First-principles data

BaInI3 (space group Pnma); r²SCAN; atomic volume: 43 Å3/atom
NaCl-type thorium mononitride; r2SCAN+rVV10; atomic volume: 17 Å3/atom [measured: volume 17.01 Å³/atom (diffraction)]
GdSn22NbO48 (space group Cmm2); r²SCAN; atomic volume: 12 Å3/atom
KSiTe (space group Fm-3); r2SCAN+rVV10; atomic volume: 33 Å3/atom
Zr2Re7N14 (space group Ama2); r²SCAN; atomic volume: 12 Å3/atom
SmAl4C3N (space group C2/m); revTPSS; atomic volume: 12 Å3/atom
Ti4Cd2C3 (space group P-3m1); r²SCAN; atomic volume: 13 Å3/atom
Ac4Co3WO12 (space group P2_1/c); r2SCAN+U; atomic volume: 13 Å3/atom
silicon ditelluride (SiTe2) (space group I4_1/a); r2SCAN+rVV10; atomic volume: 40 Å3/atom
Cs3Pd4PbSn (space group Cm); r2SCAN+rVV10; atomic volume: 40 Å3/atom
W4B3 (space group C2/m); r²SCAN; atomic volume: 12 Å3/atom
Na2PdPtCuAg (space group P-1); GGA-PBEsol; atomic volume: 17 Å3/atom